- TaNbMn [Imma]: vdW-DF-cx average volume per atom 15.7 Å³ per atom
- Pb2ZnMgBr8 [#12], -1.5% uniaxial strain along [010]: rVV10 average volume per atom 30.6 Å³ per atom
- V2Ni3CoSi6 [#42]: DFT-PBEsol average volume per atom 13.0 Å³ per atom
- Nb2Ti [#227]: BLYP average volume per atom 19.5 Å³ per atom
- WTa5 [#164]: MS-PBEl average volume per atom 17.3 Å³ per atom
- Ga3AlBa2Se8 [#6]: PET-OMat-S (machine-learned potential) average volume per atom 30.4 Å³ per atom
- perovskite potassium zinc fluoride [#221]: DFT-PBEsol average volume per atom 13.3 Å³ per atom; vs experimental value: volume 13.29 Å³/atom (diffraction)
- Mo7Nb [#229]: DFT-PBEsol average volume per atom 15.6 Å³ per atom
- Cs3SbF6 [#146]: DFT-PBEsol average volume per atom 23.4 Å³ per atom
- ordered In0.5Al0.5Te [#140]: DFT-PBEsol average volume per atom 28.9 Å³ per atom
- MoW2N3 [R32]: DFT-HSE06 average volume per atom 10.0 Å³ per atom
- In2Mg6N [#225]: PET-OMAD-S (machine-learned potential) average volume per atom 19.1 Å³ per atom